First-principles data

[r²SCAN+rVV10] In4 Mg1 N4 O1 (Imm2): calculated VBM–CBM gap = 0.11 eV
[HSEsol] Ba1 O4 Zn3 (P21/m): calculated VBM–CBM gap = 3.24 eV
[HSE] Ba2 O6 Sr1 U1 (I4/mmm), spin-unpolarized: calculated VBM–CBM gap = 4.22 eV
[HSE] VSe2 (Pnnm): calculated VBM–CBM gap = 1.62 eV
[DD-r²SCANH with spin-orbit coupling] In1 Li1 O2 (Pnma): calculated VBM–CBM gap = 4.98 eV; vs experimental value: In1 Li1 O2 (tetragonal, I41/amd): band gap = 4.0 eV (powder, UV-vis diffuse reflectance)
[HSE] Cd2 S3 Zn1 (Cmc21): calculated VBM–CBM gap = 2.54 eV
[r²SCAN] Er1 Ga1 (Cmcm) (remark: 4f levels left out): calculated VBM–CBM gap = 0.00 eV
[r²SCAN] Li3 O6 Ta2 V1 (Cmcm): calculated VBM–CBM gap = 1.53 eV
[an optimally tuned hybrid] F1 H5 K6 S4 Si2 (P21): calculated VBM–CBM gap = 6.23 eV
[DD-r²SCANH with spin-orbit coupling] TeClF5 (P1): calculated VBM–CBM gap = 7.98 eV
[HSE06 with spin-orbit coupling] Ag3 Ta1 Te4 (P-43m): calculated VBM–CBM gap = 1.75 eV
[HSE] ordered Cd0.25Zn0.75Se (I-42m): calculated VBM–CBM gap = 2.16 eV; vs experimental value: Cd0.25Zn0.75Se (alloy, F-43m): band gap = 2.46 eV (film, 15 K, photoluminescence)
[r²SCAN+rVV10] CsLiAl4Sb2Te4 (I-4m2): calculated VBM–CBM gap = 1.43 eV
[HSE] Ti8Nb3SbO26 (P2/m): calculated VBM–CBM gap = 3.66 eV
[DD-r²SCANH with spin-orbit coupling] Ag1 Al1 La1 O6 Ta1 (F-43m): calculated VBM–CBM gap = 4.98 eV
[HSE] Ba1 Ce1 O3 (Pnma): calculated VBM–CBM gap = 4.13 eV; vs experimental value: optical gap = 4.1 eV (at an unstated temperature, by optical absorption spectroscopy)
[r²SCAN+rVV10] Ba2 N1 (Fd-3m): calculated VBM–CBM gap = 0.00 eV; vs experimental value: Ba2 N1 (R-3m): band gap = 0 eV (metallic, no gap)
[HSE] ZnFeSi2N4 (P21): calculated VBM–CBM gap = 3.72 eV
[HSE] MgGaGeN3 (Cm): calculated VBM–CBM gap = 3.23 eV
[HSE] W2SeS3 (Pnma): calculated VBM–CBM gap = 1.71 eV
[QSGW] S11 Sb2 Ti4 (P3): calculated VBM–CBM gap = 0.24 eV
[HSE] MgSc6C2O6 (Fmmm): calculated VBM–CBM gap = 0.91 eV
[HSE06 with spin-orbit coupling] AgIn5Se4S4 (F-43m): calculated VBM–CBM gap = 0.00 eV
[HSE] ThTi2O6 (P-31m): calculated VBM–CBM gap = 4.86 eV